With OFR2, we obtain for intermetallic Hf2CrIn (P4/mmm) (uniaxial strain ε = +0.8% along [100]) a volume of 18.6 Å3/atom. With Stillinger-Weber (force field), we obtain for CdZn2HgSSe3 (Cm) (-1.5% biaxial strain parallel to (001)) a volume of 24.1 Å3/atom. With DFT-HSE06, we obtain for cobalt aluminum silicide (Co2Al2Si) (P-3m1) a volume of 12.5 Å3/atom. With r2SCAN-L, we obtain for Rh (R-3m) a volume of 14.1 Å3/atom. Experimentally, Rh (Fm-3m) has a volume of 13.75 Å³/atom (diffraction). With DFT-PBEsol, we obtain for CaCN2 (calcium carbodiimide) (C2/m) a volume of 14.3 Å3/atom. Experiment gives CaCN2 (R-3m) a volume of 14.54 Å³/atom (diffraction). With SCAN+rVV10, we obtain for intermetallic Ta2Ti3Ir (R-3m) a volume of 16.3 Å3/atom. Calculations on intermetallic V2W (C2/m) with DFT-PBEsol yield a volume of 13.8 Å3/atom. Calculations on CoPt3Al4 (R3) with r2SCAN-L yield a volume of 14.1 Å3/atom. With r2SCAN+SOC, we obtain for Mo2TaSiC4 (P3m1) a volume of 12.5 Å3/atom. With DFT-r2SCAN, we obtain for scandium bismuth gallium oxide (Sc2BiGaO) (P4/mmm) a volume of 19.5 Å3/atom. With MACE-MPA-0+D3(BJ) (machine-learned potential), we obtain for yttrium scandium indium nitride (Y3Sc2InN6) (C2/m) a volume of 13.1 Å3/atom. With DFT-HSE06, we obtain for RbAsS2 (Cc) a volume of 33.5 Å3/atom. Calculations on calcium phosphide (CaP2) (P2_1/m) with DFT-PBEsol yield a volume of 19.5 Å3/atom. With PET-OMat-S (machine-learned potential), we obtain for Al2Ga2N3P (Cmm2) a volume of 13.3 Å3/atom. Calculations on Sc2Se2Te (Immm) with DFT-r2SCAN yield a volume of 27.1 Å3/atom. With DFT-PBEsol, we obtain for C54 titanium digermanide (-2% biaxial strain parallel to (100)) a volume of 15.0 Å3/atom. When unstrained TiGe2 (Fddd) is measured, the volume is 15.97 Å³/atom (diffraction).